Simulation summary

Ru9Al [P-6m2, no. 187], (11-20)-plane biaxial strain: -0.5% | GGA-PBEsol | V/N 13.3 Å^3/atom
W7Co6 [R-3m, no. 166], (10-10)-plane biaxial strain: +1.2% | PET-OMAD-S (machine-learned potential) | V/N 13.1 Å^3/atom
LaAuO3 [Ama2, no. 40] | optB88-vdW | V/N 15.5 Å^3/atom [measured: LaAuO3 (Pbcm): volume = 15.02 Å³/atom (diffraction)]
θ-TaN [P-6m2] | LDA | V/N 10.4 Å^3/atom [measured: volume = 10.78 Å³/atom (diffraction)]
Rb4AuI2Cl [Imma, no. 74] | PET-OMat-S (machine-learned potential) | V/N 47.0 Å^3/atom
Mn5Fe2Pt7 [P4/mmm, no. 123] | PET-OMat-S (machine-learned potential) (remark: not the ground state) | V/N 14.9 Å^3/atom
ZnSe [R3m, no. 160] | LDA | V/N 21.7 Å^3/atom [measured: ZnSe (F-43m): volume = 22.76 Å³/atom (diffraction)]
VPd5 [Cmmm, no. 65], (100)-plane biaxial strain: -1.6% | MEAM (force field) | V/N 14.4 Å^3/atom